At the HSE06 level, tetragonal BaFe<sub>2</sub>Se<sub>4</sub> (space group I4/m) shows a cell volume per atom of 27.2 Å³ per atom.
According to HSE06, tetragonal LiAlTe<sub>2</sub> (space group P4<sub>1</sub>2<sub>1</sub>2) has a theoretical minimum direct energy gap of 3.19 eV.
According to PBE, trigonal Eu<sub>2</sub>TeCl<sub>2</sub> (space group P-3m1) has a total magnetic moment per atom of 2.80 μB per atom.
According to PBE, rhombohedral CrV<sub>2</sub>N<sub>3</sub> (space group R-3m) has a shear modulus of elasticity of 234 GPa and a Young's modulus E of 561 GPa.
At the r2SCAN level, rhombohedral Th<sub>2</sub>Fe<sub>2</sub>Co<sub>9</sub>Ni<sub>6</sub> (space group R-3m) shows a ρ of 9.89 g cm⁻³, an energy relative to competing phases of 42 meV atom⁻¹, a cohesive energy of 4.99 eV atom⁻¹ and a DOS at E<sub>F</sub> of 0.76 per eV per atom.
At the PBEsol level, Li8SnSi (space group P4/m) shows a cell volume per atom of 16.4 Å³ per atom.
At the PBE level, monoclinic Nd<sub>3</sub>Re<sub>2</sub>B<sub>10</sub> (space group P2/m) shows a ΔE<sub>f</sub> of -0.38 eV atom⁻¹.
At the r2SCAN level, In6IrO12 (space group R-3) shows a site magnetic moment (max.) of 1.14 μB, a magnetisation μ<sub>0M</sub> of 0.00 T and an energy of the lowest non-ferromagnetic order relative to the ferromagnetic state of -4 meV per magnetic atom.
According to r²SCAN+U, tetragonal Cs<sub>4</sub>Mn<sub>2</sub>PdF<sub>12</sub> (space group I4<sub>1</sub>/amd) has a ρ of 4.60 g cm⁻³ and an energy relative to competing phases of 25 meV atom⁻¹.
At the HSE06 level, orthorhombic HfVF<sub>8</sub> (space group Cmmm) shows a theoretical minimum direct energy gap of 4.13 eV.
At the HSE06 level, orthorhombic Cs<sub>2</sub>AgF<sub>6</sub> (space group Cmc2<sub>1</sub>) shows a HSE06 band gap of 2.22 eV.
At the r2SCAN level, barite (BaSO<sub>4</sub>) shows a clamped-ion permittivity ε<sub>∞</sub> computed with the r2SCAN functional of 2.70.
At the r2SCAN level, monoclinic LuTaO<sub>4</sub> (space group P2<sub>1</sub>) shows a ρ of 10.00 g cm⁻³, an energy relative to competing phases of 63 meV atom⁻¹ and a cohesive energy of 7.36 eV atom⁻¹. When LuTaO4 (phase not stated) is measured, the density is 9.75 g/cm³.
According to r²SCAN+rVV10, monoclinic MnSe (space group Cm) has a theoretical minimum direct energy gap of 1.83 eV. Measurements on MnSe (F-43m) find a band gap of 3.4 eV (film).
At the r²SCAN+rVV10 level, Cs2Pd3S4 (space group Fmmm) shows a cell volume per atom of 25.9 Å³ per atom. In the lab, Cs2Pd3S4 (C2/m) shows a volume of 25.94 Å³/atom (diffraction).
At the r2SCAN level, hexagonal Sc<sub>5</sub>NiBi<sub>3</sub> (space group P6<sub>3</sub>/mcm) shows a site magnetic moment (max.) of 0.46 μB, a magnetisation μ<sub>0M</sub> of 0.11 T, a magnitude of the spin polarization at the Fermi level of 32 % and an energy of the lowest non-ferromagnetic order relative to the ferromagnetic state of 4 meV per magnetic atom.
According to r²SCAN linear response, tetragonal NdCrOS (space group P4/nmm) has a width of the magnon spectrum calculated by linear response of 227 meV, a Curie-Weiss temperature from linear response of -3074 K and a spin-wave velocity v<sub>sw</sub> from linear-response theory of 70.3 km s⁻¹.
According to PBE, monoclinic Li<sub>2</sub>Cr<sub>3</sub>S<sub>6</sub> (space group C2/m) has a cell volume per atom of 16.5 Å³ per atom.
At the DD-r²SCANH level, orthorhombic K<sub>3</sub>TiS<sub>4</sub> (space group Pmm2) shows a theoretical E<sub>gap</sub> of 2.47 eV.
According to r²SCAN+rVV10, monoclinic Sb<sub>2</sub>Te<sub>2</sub>Se (space group P2<sub>1</sub>/m) has a ΔE<sub>f</sub> of -0.17 eV atom⁻¹.
At the r²SCAN+rVV10 level, tetragonal K<sub>2</sub>Mn<sub>4</sub>As<sub>3</sub>F (space group I-4m2) shows a cell volume per atom of 22.1 Å³ per atom.
According to DD-RSH-CAM with spin-orbit coupling, rhombohedral TlLaO<sub>2</sub> (space group R-3m) has a theoretical E<sub>gap</sub> of 2.79 eV.
According to r2SCAN, rhombohedral FeIrF<sub>6</sub> (space group R-3) has a cell volume per atom of 12.3 Å³ per atom.
At the r²SCAN+rVV10 level, monoclinic ordered Rb<sub>0.2</sub>Li<sub>0.8</sub>Br (space group P2<sub>1</sub>) shows an energy relative to competing phases of 36 meV atom⁻¹.